Simulation summary

Compound, Space group, experiment, Theory, Calculated largest energy gap near the Fermi level [eV], Calculated occupied-unoccupied gap [eV]
CCdFKO3, "P-6c2, no. 188", "CCdFKO3 (P-6m2): optical gap = 5.11 eV (powder, diffuse reflectance)", r2SCAN+rVV10, 3.646, 3.646